At the DFT (LDA) level, YSc3O6 (space group No. 148) shows a calculated min. direct gap of 4.186 eV.
According to optB88-vdW, Sc2InGa2N5 (space group No. 107) has a calculated min. direct gap of 0.508 eV.
At the hybrid DFT (HSE06) level, In4GaAs4P (space group No. 160) shows a calculated min. direct gap of 0.372 eV.
At the HSEsol level, MgZn2O3 (space group No. 164) shows a calculated min. direct gap of 3.254 eV. As measured, MgZn2O3 (alloy, P63mc) has a band gap of 3.99 eV (film, optical transmission).
According to HSE06+D3, SiH3F (space group P21/c) (+0.75% shear strain between [001] and [010]) has a calculated min. direct gap of 7.633 eV, an E(ε) − E(0) of -0.154 meV/atom and a shear stress of 0.015 GPa.
According to LDA (VWN), SnS2 (space group No. 166) (uniaxial strain ∥ [1-100]: +1.2%) has a calculated min. direct gap of 1.224 eV. As measured, unstrained SnS2 (CdI2 type, P-3m1) has a smallest direct gap of 2.88 eV (single crystal, forbidden direct transitions, optical absorption).
According to HSE06+D3(BJ), Sc2CF2 (space group No. 166) has a calculated min. direct gap of 2.353 eV and a directional harmonic mean hole mass ⟨1/m_h*⟩⁻¹ of 0.988 m_0.
According to BEEF-vdW, CS2 (space group No. 60) has a calculated min. direct gap of 3.193 eV.